{"compound": "4H-SiC", "space_group": "P63mc", "system": "started as P63mc", "method": "DFT-PBEsol", "energy relative to the P3m1 structure [meV/atom]": -0.38}
{"compound": "In2AlP2Sb", "space_group": "Imm2", "system": "-1% uniaxial strain along [001]", "method": "PET-MAD-S 1.6+D3(BJ) (machine-learned potential)", "energy relative to the unstrained cell [meV/atom]": 0.452, "uniaxial stress, positive in tension [GPa]": -0.522}
{"compound": "magnesium germanium nitride (MgGeN2)", "space_group": "P3m1", "method": "DFT (LDA)", "formation energy [eV/atom]": -0.64}
{"compound": "BaCaSn2O6", "space_group": "P4/mmm", "system": "constrained to the BaPbSn2O6 lattice", "method": "DFT-PBEsol", "remark": "doubtful: the gap is so narrow that the bands may be inverted", "mean electron effective mass [m_e]": 0.12}
{"compound": "Hg3Zn2S3Se2", "space_group": "Cm", "method": "PET-OMat-S (machine-learned potential)", "volume [Å³/atom]": 25.4}
{"compound": "Sr2ZrHfO6", "space_group": "Pmm2", "method": "DFT-PBE", "remark": "doubtful: it includes the strain energy of another functional's geometry", "formation energy [eV/atom]": -3.32}
{"compound": "anatase titanium dioxide", "space_group": "I4_1/amd", "system": "(001) in-plane biaxial strain of -1%", "method": "PET-OMat-S (machine-learned potential)", "volume [Å³/atom]": 11.7, "measured": "unstrained TiO2 (I41/amd): volume = 11.17 Å³/atom (diffraction)"}
{"compound": "ordered Sn0.25Si0.75O2", "space_group": "R3m", "method": "rigid-ion Morse (force field)", "volume [Å³/atom]": 19.6}
{"compound": "W", "space_group": "Im-3m", "system": "-4.5% biaxial strain in the (001) plane", "method": "DFT-PBE", "density of states within about 0.2 eV of the Fermi level [states/eV per atom]": 0.514, "mean Fermi velocity [10⁵ m/s]": 8.135, "energy relative to the unstrained cell [meV/atom]": 123.6, "mean in-plane stress, positive in tension [GPa]": -27.57}
{"compound": "carbon (C)", "system": "2D sheet, in-plane uniaxial ε = +1%, ⊥ shortest lattice translation", "method": "AM05", "lowest optical phonon at the zone centre (negative if imaginary) [cm⁻¹]": 878.1}
{"compound": "ordered CuS0.6Se0.4", "space_group": "R3m", "method": "PET-OMat-S (machine-learned potential)", "volume [Å³/atom]": 18.8}
{"compound": "R8 silicon", "space_group": "R-3", "method": "DFT-PBEsol", "volume [Å³/atom]": 17.7, "measured": "Si (Fd-3m): volume = 20.02 Å³/atom (298 K, diffraction)"}
{"compound": "ordered Si0.5Sn0.5", "space_group": "P-3m1", "method": "DFT-PBE", "remark": "doubtful", "density of states within about 0.2 eV of the Fermi level [states/eV per atom]": 0.291}
{"compound": "ZrSiC2", "space_group": "P63mc", "method": "DFT-PBEsol", "formation energy [eV/atom]": 0.00}
{"compound": "WSSe", "system": "2D sheet, under an in-plane biaxial strain of +1.5%", "method": "DFT-HSE06", "calculated smallest direct gap [eV]": 2.104}
{"compound": "WTeSe", "system": "2D sheet", "method": "DFT (LDA)", "remark": "without LO-TO splitting", "highest zone-center phonon frequency [cm-1]": 288}
{"compound": "lithium indium oxide (LiInO2)", "space_group": "P4/mmm", "system": "under 5 GPa", "method": "rev-vdW-DF2", "density of states within about 0.2 eV of the Fermi level [states/eV per atom]": 0.081}
{"compound": "Ga3AsSb2", "space_group": "Imm2", "method": "DFT-PBE", "volume [Å³/atom]": 27.8}
{"compound": "SnBi2Te4", "system": "2D sheet", "method": "DFT-PBE", "formation energy [eV/atom]": -0.25}
{"compound": "Na2InAlCl6", "space_group": "P4/mmm", "method": "DFT-PBEsol", "calculated band gap [eV]": 0.00}
{"compound": "hexagonal cadmium sulfide", "system": "-2.4% strain applied along the [11-20] axis", "method": "DFT (LDA)", "energy relative to the unstrained cell [meV/atom]": 2.333, "uniaxial stress, positive in tension [GPa]": -1.263}
{"compound": "ordered Hf0.75Zr0.25O2", "space_group": "Pmm2", "method": "MACE-MPA-0+D3(BJ) (machine-learned potential)", "volume [Å³/atom]": 11.2}
{"compound": "ordered In0.5Al1.5O3", "space_group": "R-3", "method": "HSE03", "calculated band gap [eV]": 5.32}
{"compound": "MgCd4S4Se", "space_group": "I-4m2", "method": "PET-OMAD-S (machine-learned potential)", "volume [Å³/atom]": 24.9}